formula & space group & case & method & calculated smallest direct gap [eV] & experimental value \\
\hline
CdZnSSe & P3m1, No. 156 & - & PW91 & 1.058 & Cd0.5Zn0.5S0.5Se0.5 (wurtzite, P63mc): band gap 2.45 eV (film, 300 K, optical transmission) \\
In2GaAlSb4 & R3m & (11-20) surface, 6.8 Å film & PBE & 0.528 & - \\
wurtzite AlP & P63mc & (11-20) surface, 3.9 Å film & HSE06 & 3.189 & bulk AlP (zincblende, F-43m): smallest direct gap 3.62 eV (298 K) \\
Zn3S2Se & P3m1 & - & GLLB-SC & 2.842 & - \\